Gd2S3 (space group Pnma) / DFT (PBE) / volume 22 Å³/atom [expt.: volume = 22.06 Å³/atom (293 K, diffraction)]